Calculated properties

CoNi2Pd in R-3m, rhombohedral; DFT-PBEsol; magnetic moment per atom 0.85 Bohr magnetons per atom
HfMnAu4 in C2/m, monoclinic, +3% shear, axes [010] and [100]; DFT-HSE06; magnetic moment per atom 0.77 Bohr magnetons per atom
V3GaO8 in Cm, monoclinic, uniaxial strain ∥ [010]: -3.6%; r2SCAN+D3(BJ); magnetic moment per atom 0.17 Bohr magnetons per atom
Co2Si in P-62m, hexagonal; DFT-HSE06; magnetic moment per atom 0.73 Bohr magnetons per atom
MnFePt2Ni4 in C222; DFT-PBEsol; magnetic moment per atom 1.08 Bohr magnetons per atom
Mn2CdZnO4 in I-42m; PBEsol+SOC (remark: not the ground state); magnetic moment per atom 1.23 Bohr magnetons per atom
Fe2AlB2 in Cmmm; r2SCAN+SOC; magnetic moment per atom 0.60 Bohr magnetons per atom [experimental value: saturation moment per atom 0.48 μB (2 K, saturation magnetisation)]
TaFeNiGa in I-4m2; HISS; magnetic moment per atom 0.50 Bohr magnetons per atom
Ru2Co2Ni in P2/m, monoclinic, -3% biaxial strain in (001), no Poisson relaxation; DFT-PBEsol; magnetic moment per atom 0.68 Bohr magnetons per atom
OsAlCl6 in R-3m, on the lattice of OsTlCl6; MVS; magnetic moment per atom 0.13 Bohr magnetons per atom
MnGa2S2O2 in C2; DFT-r2SCAN (remark: not the ground state); magnetic moment per atom 0.71 Bohr magnetons per atom
TaTiNi2Ge4 in P4mm, tetragonal, under 10 GPa pressure; DFT (LDA); magnetic moment per atom 0.00 Bohr magnetons per atom
L12 MnNi3 in Pm-3m, -1% uniaxial strain along [001]; DFT-HSE06; magnetic moment per atom 1.46 Bohr magnetons per atom [experimental value: unstrained MnNi3 (Cu3Au type (L1_2), Pm-3m): saturation moment per atom 1.02 μB]
Cs2SrMnI5Br in I4mm, tetragonal; HSEsol; magnetic moment per atom 0.50 Bohr magnetons per atom
D03 Fe3Ge, ε_biax = +1% in the (110) plane; DFT-r2SCAN; magnetic moment per atom 1.80 Bohr magnetons per atom [experimental value: unstrained Fe3Ge (Fm-3m): saturation moment per atom 1.323 μB (saturation magnetisation)]
NaRhF6 in R-3, rhombohedral, ε_biax = -2.4% in the (0001) plane; DFT (LDA); magnetic moment per atom 0.25 Bohr magnetons per atom